Computed values

monoclinic Y<sub>2</sub>GeCl<sub>2</sub> [No. 12] by r2SCAN+D3(BJ) → average volume per atom 26.2 Å3/atom
LaLuO3 [Pnma] by PBEsol → total (electronic + ionic) dielectric constant 35.1 [lab value: static permittivity = 22 (perovskite, single crystal)]
scheelite-type PbWO4 [I41/a], started as I41/a by HSE06 → calculated E<sub>g</sub> (direct) 4.553 eV [lab value: optical gap = 4.3 eV (exciton peak from polarized reflectivity)]
monoclinic ordered ZnSe<sub>0.75</sub>Te<sub>0.25</sub> [No. 8] by r2SCAN → softest optical mode frequency at q = 0 (negative if unstable) 48.74 cm-1
trigonal FrLi<sub>3</sub>S<sub>2</sub> [No. 164], ε<sub>biax</sub> = +2% in the (10-10) plane by r2SCAN → average volume per atom 34.4 Å3/atom
cubic AlRuPdIn [No. 216] by PET-OMat-S (machine-learned potential) → average volume per atom 15.7 Å3/atom
hexagonal SrCo<sub>2</sub>Al<sub>9</sub> [No. 191] by TPSS → calculated bandgap energy 0.00 eV [lab value: band gap = 0 eV (a metal, no gap)]
hexagonal Ba<sub>2</sub>Zn<sub>2</sub>SiGa [No. 187] by r2SCAN → intrinsic resistivity at 300 K 68.0 μΩ-cm